First-principles data

Compound  Symmetry  System  Theory  Result  experiment
AsAlNP  No. 25  -  DFT (r2SCAN)  ρ_calc 3.896 g/cm3; average nearest-neighbor distance 2.083 Å; lattice parameter a 3.312 Å; b lattice parameter 4.210 Å; c-axis length 4.490 Å; average distance from the As site to its 4 nearest neighbors 2.275 Å  -
CuAu-I AlGaAs2  -  -  DFT (PBEsol)  ρ_calc 4.483 g/cm3; average nearest-neighbor distance 2.457 Å; lattice parameter a 4.015 Å; c-axis length 5.666 Å; average distance from the Al site to its 4 nearest neighbors 2.457 Å  -
hcp ruthenium  -  -  DFT (PBEsol)  ρ_calc 12.60 g/cm3; average nearest-neighbor distance 2.630 Å; lattice parameter a 2.692 Å; c-axis length 4.243 Å; average distance from the Ru site to its 12 nearest neighbors 2.661 Å  density = 12.3 g/cm³ (hcp, 300 K), a = 2.704, c = 4.282 Å (hcp, 298 K)
InAl3Sb4  P-43m  -  DFT (PBEsol)  ρ_calc 4.639 g/cm3; average nearest-neighbor distance 2.694 Å; lattice parameter a 6.252 Å; average distance from the Sb site to its 4 nearest neighbors 2.708 Å  -
Mg4Ag3AuSb4  P-43m  -  DFT (PBEsol)  ρ_calc 6.788 g/cm3; average nearest-neighbor distance 2.775 Å; lattice parameter a 6.466 Å; mean Ag–neighbor distance (8 nearest neighbors) 2.803 Å; mean Au–neighbor distance (8 nearest neighbors) 2.790 Å  -
C54 niobium disilicide  -  -  DFT (PBEsol)  ρ_calc 5.719 g/cm3; average nearest-neighbor distance 2.545 Å; lattice parameter a 4.774 Å; b lattice parameter 8.384 Å; c-axis length 8.653 Å; average distance from the Nb site to its 10 nearest neighbors 2.705 Å  NbSi2 (hexagonal, P6222): density = 5.69 g/cm³ (from X-rays)
SrSi (strontium monosilicide)  No. 63  -  DFT (PBEsol)  ρ_calc 3.594 g/cm3; average nearest-neighbor distance 2.843 Å; lattice parameter a 4.746 Å; b lattice parameter 11.26 Å; c-axis length 4.002 Å; average distance from the Sr site to its 15 nearest neighbors 3.611 Å  density = 3.47 g/cm³ (CrB type (CaSi isotype), single crystal, X-ray density), a = 4.83, b = 11.33, c = 4.04 Å (diffraction, on the paper's own axes)
Ir3Pd  No. 221  -  DFT (PBEsol)  ρ_calc 20.01 g/cm3; average nearest-neighbor distance 2.716 Å; lattice parameter a 3.841 Å; mean Pd–neighbor distance (12 nearest neighbors) 2.716 Å; mean Ir–neighbor distance (12 nearest neighbors) 2.716 Å  -
Mg2Si (magnesium silicide)  No. 225  -2.25% biaxial strain in the (001) plane  DFT (r2SCAN)  ρ_calc 2.086 g/cm3; average nearest-neighbor distance 2.707 Å; smallest first-neighbour distance of silicon 2.707 Å; maximum first-shell Si–neighbour separation r_max 2.707 Å; strain component in the direction normal to (001) 0.882 %  unstrained Mg2Si (Fm-3m): density = 1.94 g/cm³ (300 K)
Ca4Te3S  No. 221  -  DFT (PBEsol)  ρ_calc 4.082 g/cm3; average nearest-neighbor distance 3.081 Å; lattice parameter a 6.162 Å; mean S–neighbor distance (6 nearest neighbors) 3.081 Å; mean Te–neighbor distance (6 nearest neighbors) 3.081 Å  -
In2ScN3  No. 164  -  DFT (PBEsol)  ρ_calc 7.238 g/cm3; average nearest-neighbor distance 2.284 Å; lattice parameter a 3.263 Å; c-axis length 7.879 Å; average distance from the Sc site to its 6 nearest neighbors 2.249 Å  -
zincblende zinc telluride  -  -  DFT (PBEsol)  ρ_calc 5.767 g/cm3; average nearest-neighbor distance 2.623 Å; lattice parameter a 6.057 Å; average distance from the Zn site to its 4 nearest neighbors 2.623 Å  density = 5.7 g/cm³ (zincblende), a = 6.103 Å (cubic)